Computed values

Calculations on NiRhAl$_2$ (P4/mmm) with revPBE yield a wavenumber of the lowest-lying optical phonon at the Brillouin zone centre (negative if imaginary) of 156.3 cm-1.
Calculations on Be5Co (F-43m) with PET-OMAD-S (machine-learned potential) yield an incompressibility of 145 GPa.
With r2SCAN meta-GGA, we obtain for molybdenum a N(E) within ~0.2 eV of E$_F$ of 0.565 states/eV per atom, a Fermi velocity averaged over the Fermi surface of 8.281 10⁵ m/s, an isotropically averaged Drude plasma energy of 8.672 eV and a direction-averaged resistivity scaling figure of merit (ρ$_{0λ}$) of 6.240 10⁻¹⁶ Ω m². When it is measured, the plasma energy is 7.46 eV (Drude fit by eye to infrared optical constants). When Mo (Im-3m) is measured, the product of resistivity and mean free path is 7.7 10⁻¹⁶ Ω m² (film, 295 K, by Fuchs' model, Fuchs-Sondheimer fit of resistivity against thickness).
Calculations on zirconium germanate (I4$_1$/a) with PET-OMAD-S (machine-learned potential) yield a C$_{44}$ of 73.63 GPa, a polycrystalline Poisson's ratio ν (Hill average) of 0.319, a longitudinal sound velocity v$_l$ (polycrystalline) of 7.452 km/s, a polycrystalline shear wave velocity of 3.840 km/s and a Debye temperature derived from elastic moduli of 586.7 K.